{"compound": "Ba3(BO3)As", "space_group": "#194", "method": "HSEsol", "theoretical minimum vertical gap between the valence and conduction bands [eV]": 2.38, "calculated density [g cm⁻³]": 5.09, "energy relative to the most stable decomposition products [meV per atom]": -38}
{"compound": "wurtz-stannite Ag2HgGeS4", "expt.": "Ag2HgGeS4 (orthorhombic): density 5.629 g/cm³ (X-ray density)", "method": "HSE06", "theoretical minimum vertical gap between the valence and conduction bands [eV]": 1.35, "theoretical SOC-corrected band gap [eV]": 1.34, "calculated density [g cm⁻³]": 5.48, "energy relative to the most stable decomposition products [meV per atom]": -12}
{"compound": "Cd2ZnTe2Se", "space_group": "Imm2", "method": "r2SCAN+rVV10", "theoretical minimum vertical gap between the valence and conduction bands [eV]": 1.00}
{"compound": "half-Heusler ScAuSn", "method": "HSE06", "theoretical minimum vertical gap between the valence and conduction bands [eV]": 1.68, "theoretical SOC-corrected band gap [eV]": 0.16}
{"compound": "CsBiO2", "space_group": "C2/c", "method": "HSE06", "theoretical minimum vertical gap between the valence and conduction bands [eV]": 3.43, "theoretical SOC-corrected band gap [eV]": 3.35, "calculated density [g cm⁻³]": 6.13, "energy relative to the most stable decomposition products [meV per atom]": -21}
{"compound": "PbGeO3", "space_group": "#148", "expt.": "PbGeO3 (phase not stated): optical gap 3.94 eV (powder, nanostructure, flower-like microstructures of nanorods 100-300 nm wide, optical absorption edge)", "method": "HSE06", "theoretical minimum vertical gap between the valence and conduction bands [eV]": 4.09, "theoretical SOC-corrected band gap [eV]": 3.72}
{"compound": "HoSbO4", "space_group": "#2", "method": "HSE06", "remark": "4f levels left out", "theoretical minimum vertical gap between the valence and conduction bands [eV]": 4.36, "theoretical SOC-corrected band gap [eV]": 4.28}
{"compound": "Cs4Mg3Cl10", "space_group": "#139", "method": "HSE06", "theoretical minimum vertical gap between the valence and conduction bands [eV]": 6.08}
{"compound": "LuMg2Cr3S8", "space_group": "R-3m", "method": "HSE06", "theoretical minimum vertical gap between the valence and conduction bands [eV]": 2.77}
{"compound": "GeI2Cl", "space_group": "C2/m", "method": "r2SCAN+rVV10", "theoretical minimum vertical gap between the valence and conduction bands [eV]": 2.49}
{"compound": "Cs2NaGdBr6", "space_group": "Fm-3m", "method": "HSE06", "theoretical minimum vertical gap between the valence and conduction bands [eV]": 5.28, "theoretical SOC-corrected band gap [eV]": 5.04}
{"compound": "pyrite-type CdS2", "space_group": "#205", "method": "HSE06", "theoretical minimum vertical gap between the valence and conduction bands [eV]": 2.50, "theoretical SOC-corrected band gap [eV]": 2.21}
{"compound": "LiBaP", "space_group": "#194", "method": "HSE06", "theoretical minimum vertical gap between the valence and conduction bands [eV]": 1.68, "theoretical SOC-corrected band gap [eV]": 1.64}
{"compound": "PbBiSe2F", "space_group": "P4/nmm", "method": "HSE06", "theoretical minimum vertical gap between the valence and conduction bands [eV]": 1.21, "theoretical SOC-corrected band gap [eV]": 0.53}
{"compound": "CdGa4P4S", "space_group": "R3m", "method": "HSE06+D3", "theoretical minimum vertical gap between the valence and conduction bands [eV]": 2.47, "theoretical SOC-corrected band gap [eV]": 2.30, "calculated density [g cm⁻³]": 4.43, "energy relative to the most stable decomposition products [meV per atom]": 20}
{"compound": "jeppeite (K2Ti6O13)", "expt.": "band gap 3.5 eV (powder), density 3.3 g/cm³ (single crystal, whisker)", "method": "HSE06", "theoretical minimum vertical gap between the valence and conduction bands [eV]": 4.62, "calculated density [g cm⁻³]": 3.59, "energy relative to the most stable decomposition products [meV per atom]": -17}
{"compound": "Zn2GeSiSb4", "space_group": "#82", "method": "HSE06", "theoretical minimum vertical gap between the valence and conduction bands [eV]": 0.87, "theoretical SOC-corrected band gap [eV]": 0.51}
{"compound": "OI-HfO2", "expt.": "HfO2 (monoclinic, P21/c): smallest direct gap 5.61 eV (powder, 300 K, diffuse reflectance), band gap 6.0 eV (approximate)", "method": "HSE06", "theoretical minimum vertical gap between the valence and conduction bands [eV]": 6.13, "theoretical SOC-corrected band gap [eV]": 5.96}
{"compound": "SrMg2O3", "space_group": "#71", "method": "HSE06", "theoretical minimum vertical gap between the valence and conduction bands [eV]": 4.98, "theoretical SOC-corrected band gap [eV]": 4.98}
{"compound": "Sm3GaO6", "space_group": "#36", "method": "HSE06", "remark": "4f levels left out", "theoretical minimum vertical gap between the valence and conduction bands [eV]": 5.47}
{"compound": "black ZnP2", "expt.": "band gap 1.6 eV (beta, monoclinic, exciton optical spectroscopy), density 3.55 g/cm³ (β, monoclinic)", "method": "HSE06", "theoretical minimum vertical gap between the valence and conduction bands [eV]": 1.44, "calculated density [g cm⁻³]": 3.53, "energy relative to the most stable decomposition products [meV per atom]": -115}
{"compound": "Ba2GeP2", "space_group": "#14", "method": "HSE06", "theoretical minimum vertical gap between the valence and conduction bands [eV]": 1.19, "theoretical SOC-corrected band gap [eV]": 0.95}
{"compound": "CdAl2GeN4", "space_group": "#121", "method": "HSE06", "theoretical minimum vertical gap between the valence and conduction bands [eV]": 3.41, "theoretical SOC-corrected band gap [eV]": 3.38}
{"compound": "MgTa2N4", "space_group": "#63", "method": "HSE06", "theoretical minimum vertical gap between the valence and conduction bands [eV]": 1.86}
{"compound": "Li2Pb2S3", "space_group": "#166", "method": "HSE06+D3", "theoretical minimum vertical gap between the valence and conduction bands [eV]": 1.68, "calculated density [g cm⁻³]": 5.96, "energy relative to the most stable decomposition products [meV per atom]": 35}
{"compound": "ordered Mg0.5Hg0.5O", "space_group": "#166", "method": "HSE06", "theoretical minimum vertical gap between the valence and conduction bands [eV]": 3.65}
{"compound": "AlTeI", "space_group": "#58", "method": "HSE06", "theoretical minimum vertical gap between the valence and conduction bands [eV]": 3.06, "theoretical SOC-corrected band gap [eV]": 2.90}
{"compound": "BaSi2O5", "space_group": "Pnma", "method": "HSE06", "theoretical minimum vertical gap between the valence and conduction bands [eV]": 6.77}
{"compound": "ordered GaSe0.75S0.25", "space_group": "#186", "method": "HSE06+D3", "theoretical minimum vertical gap between the valence and conduction bands [eV]": 1.91, "theoretical SOC-corrected band gap [eV]": 1.75, "calculated density [g cm⁻³]": 4.96, "energy relative to the most stable decomposition products [meV per atom]": 9}
{"compound": "NaGdTiO4", "space_group": "#57", "method": "r2SCAN+U+rVV10", "theoretical minimum vertical gap between the valence and conduction bands [eV]": 3.25, "theoretical SOC-corrected band gap [eV]": 3.24}
{"compound": "Ba3Lu4O9", "space_group": "#146", "expt.": "band gap 5.64 eV (powder, diffuse reflectance)", "method": "HSE06", "theoretical minimum vertical gap between the valence and conduction bands [eV]": 5.07, "calculated density [g cm⁻³]": 8.03, "energy relative to the most stable decomposition products [meV per atom]": -9}
{"compound": "Y4Zr3O12", "space_group": "#2", "method": "HSE06", "theoretical minimum vertical gap between the valence and conduction bands [eV]": 5.96}